Computed values

Crystal & Symmetry & Case & expt. & Method & Remark & Result \\
\hline
matlockite-type SrClF & P4/nmm & - & - & HSE06 & - & calculated Eg^dir 7.34 eV \\
AgIn5S8 & F-43m & - & AgIn5S8 (alloy, Fd-3m): band gap 1.9 eV (20 K, optical absorption edge) & r²SCAN+rVV10 & - & calculated electronic band gap 0.5 eV \\
GaSbO4 (gallium antimonate) & I41md & - & - & r²SCAN+rVV10 & - & magnetic moment 0.0 μ_B/atom \\
(001) Pt5Si surface & I4/mcm & - & - & r2SCAN & - & E_vac − EF 5.5 eV \\
AlPO4 cancrinite framework at a temperature of 293 K and a pressure of 3.4 bar & - & feed: 10% CF4 in N2, blowdown to 0.02 bar & - & VASP (PBE-D3) & - & delta loading 0.246 mmol/g \\
Y2WO6 (yttrium oxytungstate) & I-42m & - & - & r2SCAN & - & magnetic moment 0.0 μ_B/atom \\
TbLuCl6 & R-3 & - & - & r²SCAN+rVV10 & 4f levels left out & calculated electronic band gap 5.1 eV \\
RbPrSe2 & R-3m & point defect H_{i} & - & the study of a defect (r²SCAN+rVV10, against HSE06's band edges) & - & defect formation energy (DFE) with EF at the center of the band gap, under defect-favoring growth conditions 1.67 eV \\
CsK2BN2 & I4/mmm & - & - & r²SCAN+rVV10 & - & density 3.35 g/cm3; E_hull (compound itself excluded from the hull) -19 meV atom⁻¹; cohesive energy of the solid 3.70 eV/atom \\
ordered Cs0.5Li0.5Cl & P4/nmm & - & - & DD-RSH-CAM with spin-orbit coupling & - & calculated electronic band gap 8.8 eV \\
Y5Pd2Tl & Cmcm & - & - & r2SCAN & - & highest magnetic moment on any atom 0.12 Bohr magnetons; saturation magnetisation μ_0M_s 0.06 T; abs(P(EF)) 19 %; FM stabilisation energy against the most favourable competing order 4 meV per magnetic atom \\
NiRuP & F-43m & - & - & r2SCAN & - & density 8.29 g/cm3; E_hull (compound itself excluded from the hull) -76 meV atom⁻¹; cohesive energy of the solid 5.37 eV/atom; total density of states (TDOS) at EF 0.42 per eV per atom \\
UPtAl & P-62m & - & - & r2SCAN & - & density 12.80 g/cm3; E_hull (compound itself excluded from the hull) -87 meV atom⁻¹; cohesive energy of the solid 5.79 eV/atom; total density of states (TDOS) at EF 0.57 per eV per atom \\
PrPt2H2 & P6/mmm & - & - & r2SCAN & - & cell volume per atom 14 Å3/atom \\
ThNiSb & F-43m & - & - & r2SCAN & - & density 9.79 g/cm3; E_hull (compound itself excluded from the hull) 119 meV atom⁻¹; cohesive energy of the solid 5.16 eV/atom; total density of states (TDOS) at EF 0.73 per eV per atom \\
(100) Ba2Pd2P2H surface & P21 & - & - & r2SCAN & - & E_vac − EF 1.5 eV \\
ordered SrBr1.6Cl0.4 & P4/n & - & - & r²SCAN+U, at the ground state's structure & - & predicted position of the Eu(II) 5d state below the host CB edge 1.25 eV \\
(0001) LiPt surface & P-6m2 & same orientation, cut at a different position & - & r2SCAN & - & surface energy γ 1.5 J m-2 \\
MgAg2Cd & Fm-3m & - & - & PBE & - & magnetic moment 0.0 μ_B/atom \\
BaMg2Bi2 & P-3m1 & - & - & a fit to the RPA's screening (on r²SCAN's bands) & - & inverse screening length μ 1.09 Å⁻¹ \\
WFeP2 & P63/mmc & - & - & r2SCAN & - & calculated electronic band gap 0.0 eV \\
ZrCuGe2 & P4/nmm & - & - & r2SCAN & - & formation energy -0.5 eV/atom \\
Si: the Si(001) surface with 2 Ge, 1 Sb and 1 Si added, structure c9624f & - & - & - & our DFT code (PBEsol) & - & energy change from the start -0.29 eV \\
PbLaCuS3 & Pnma & - & - & r²SCAN+rVV10 & - & m*_DOS,e 1.06 m_e; smallest principal value of the conduction-band effective mass tensor 0.22 m_e; m*e along the heaviest axis 9.65 m_e; interband spacing to the next-higher band at the electron band edge 0.02 eV; hole density-of-states effective mass 5.97 m_e; smallest principal effective mass of holes 2.28 m_e \\
ZrAu3 & Pmmn & - & - & r2SCAN & - & formation energy -0.5 eV/atom \\
HF with added CF₃CO₂H (15000 Pa, 280 °C) & - & - & - & PySCF (B3LYP, small basis) & the pressure is the additive's, beside 1,000 Pa of HF & energy of the helper-mediated transition state (TS) on nitride -0.44 eV; branching fraction of the additive-assisted channel in nitride etching 0.76; ETS (additive-assisted, on oxide) 0.11 eV; log (base 10) of the selectivity factor for nitride 2.24 \\
positive charge carrier (hole) in MgO subjected to +1% and 0% strains & - & - & - & our DFT code (PBEsol with a tuned U) & - & carrier self-trapping energy (Est) 0.326 eV; polaron hopping barrier 0.403 eV; optical ionisation energy 1.93 eV \\
Ra2BaTiO5 & P4mm & (110) surface & - & r2SCAN & - & ionisation energy 4.2 eV \\
Be-doped BP (10^19.2 cm⁻³) grown at 1100 °C with an anion share of 0.8 & - & - & - & VASP (PBEsol with hybrid band edges) & - & log10 of the free hole concentration p in cm⁻³ 19.10; acceptor ionization energy 0.0792 eV; base-10 logarithm of the equilibrium solubility in cm⁻³ 18.54; dopant chemical potential relative to saturation 0.366 eV \\
Ra2ScGaO5 & Imma & - & - & r2SCAN & - & calculated Eg^dir 3.14 eV \\
(001) B19 MoIr surface & - & - & - & PBE & - & surface energy γ 2.4 J m-2 \\
GaAs:C ([C] = 10^15.5 cm⁻³, growth temperature 550 °C, anion share 0.8) & - & - & - & VASP (PBEsol) & in holes, at the solubility limit & log₁₀ of the upper limit on doping in cm⁻³ 16.40 \\